rock-salt LiCl in Fm-3m was studied in PET-OMAD-S (machine-learned potential), where its volume per atom equals 16.2 Å^3/atom. Experimentally, it has a volume of 17.00 Å³/atom (diffraction).
Within PET-OMat-S (machine-learned potential), Sn2CuAu in Pmma is found to have a lowest optical-branch frequency at the BZ center (negative for an imaginary mode) of 32.37 cm⁻¹.
Within HSE06@PBE, anduoite (ruthenium diarsenide) ([010] axis strained uniaxially by +0.5%) (remark: doubtful: the k-points may have missed a band edge, or a crossing of bands) is found to have a calculated E_gap of 0.98 eV. When unstrained RuAs2 (Pnnm) is measured, the band gap is 0.69 eV (powder, temperature-dependent resistivity).
Ti7Nb2 in P-6m2 was studied in PET-OMat-S (machine-learned potential) (remark: without LO-TO splitting), where its maximum zone-center phonon frequency (no LO-TO splitting) equals 247 cm⁻¹.